Compound  Space group  Case  Method  Calculated electronic band gap [eV]  measured
AlB$_2$N$_2$P  I-4m2  (100) face, slab thickness = 4.5 Å  HISS  0.00  -
TaNb3Mo  P-1  (100) surface, 10.3 Å film  HISS+SOC  0.00  -
In$_3$ZrHf$_3$  P6$_3$/m  (0001) face, slab thickness = 10.0 Å  HSE06  0.00  -
Ti$_6$ZrSb$_6$  P6/mmm  (10-11) face, slab thickness = 12.9 Å  HSE06  0.00  -
AuAg$_5$Pd$_3$Mn$_2$  Cm  -  HSE06  0.00  -
Hg$_2$Cd$_2$SSe$_3$  P3m1  (11-20) face, slab thickness = 4.3 Å  HISS  2.92  -
Hg$_3$S$_2$Se  Cc  (010) face, slab thickness = 6.3 Å  rMS-RPBEl  1.00  -
BaPdP  I41md  (100) surface, 6.6 Å film  r²SCAN+SOC  0.00  -
YMg$_5$Ba$_4$  P4/mmm  (110) face, slab thickness = 8.7 Å  HSE06  0.00  -
Mg2ZnO3  -  (001) film, about 13 Å thick ({100} on the underlying cubic axes), with Cu for the outermost Zn  r2SCAN  0.00  -
InY$_2$N  Cmcm  (001) face, slab thickness = 12.0 Å  HISS  0.00  -
GeSe  P6$_3$/mmc  -  HSE06  0.00  GeSe (Pnma): band gap 1.08 eV (powder, optical reflectance)